| Compound | Space group | System | observed | Functional | Result |
|---|---|---|---|---|---|
| BaRh₂Ge₂ | P2₁/c | - | - | r²SCAN | average volume per atom 21.8 Å³/atom |
| ErMg3Ni8 | R3m | (10-14) surface, no spin | - | r²SCAN | γ_surf 1.87 J/m2 |
| Sc₆Ni₂Si | P-62m | - | - | r²SCAN | crystallographic density D_x 3.96 g/cc; decomposition energy ΔE_d (compound minus competing phases) 107 meV atom⁻¹; E_coh 4.60 eV/atom; total DOS at the Fermi energy 0.90 per eV per atom |
| monoclinic Cu₂GeS₃ | - | - | band gap 1.65 eV (powder, 295 K, quantum-efficiency edge) | HSE06 | calculated minimum direct band gap 1.24 eV |
| Dy₄MgCo | F-43m | - | - | r²SCAN | bulk modulus B 54 GPa |
| MgHfN₂ | I4₁/amd | - | - | r²SCAN | bulk modulus B 206 GPa |
| CsCl-type ScMg | - | - | - | r²SCAN | bulk modulus B 52 GPa |
| B19 TiPd(110) surface | Pmma | - | - | r²SCAN | vacuum work function 3.98 eV |
| CoNi6Al | P4/mmm | - | - | PBEsol+DMFT at 600 K with a fixed double counting, paramagnetic | E_g (DMFT, paramagnetic) 0.0 eV; m*/m_DFT from DMFT 2.37; Sommerfeld constant per formula unit calculated within DMFT 111.3 mJ/(mol K²); maximum instantaneous local moment along a single axis (DMFT) 1.76 μB; largest persistent on-site moment along one axis in the paramagnetic DMFT solution 1.31 μB |
| KTlSe₃(010) surface | Cmc2₁ | - | - | r²SCAN | IP 3.76 eV |
| Y₂CuGe₄O₁₂ | P-1 | - | - | r2SCAN+U | shear modulus μ 44 GPa; E-modulus 115 GPa |
| As | Pm-3m | NSP calculation | As (R-3m): Young's modulus 39.8 GPa | r²SCAN | shear modulus μ 51.6 GPa; E-modulus 129 GPa |
| Ag3BiTe3 | R-3 | - | - | HSE06 | calculated minimum direct band gap 1.40 eV |
| Ca₂VO₃ | P-3m1 | - | - | HSE06 | calculated VBM–CBM gap 3.12 eV |
| defect chalcopyrite MnGa₂Se₄ | - | - | - | r2SCAN+rVV10 | enthalpy of formation -0.77 eV/atom |
| TiFe | Pm-3m | - | volume 13.18 Å³/atom (diffraction) | r²SCAN | average volume per atom 12.7 Å³/atom |
| Mo | - | - | bulk modulus 261.2 GPa | r²SCAN | bulk modulus B 274 GPa |
| Zr₂GeTe | P6₃/mmc | - | - | r²SCAN | enthalpy of formation -1.02 eV/atom |
| MnNi5 | Cmmm | (151) surface | - | r²SCAN | vacuum work function 4.51 eV |
| HfCuGeAs | P4/nmm | (110) surface | - | r²SCAN | vacuum work function 4.27 eV |
| BaCaGe | Pnma | - | - | r²SCAN | average volume per atom 33.3 Å³/atom |
| Ti₈N₅ | P-4m2 | - | - | r²SCAN | bulk modulus B 220 GPa |
| Ba₄SbAsO | I4mm | - | - | r2SCAN+rVV10 | shear modulus μ 21 GPa; E-modulus 52 GPa |
| CaAu₆Bi₂(0001) surface | P3m1 | - | - | r²SCAN | γ_surf 0.67 J/m2 |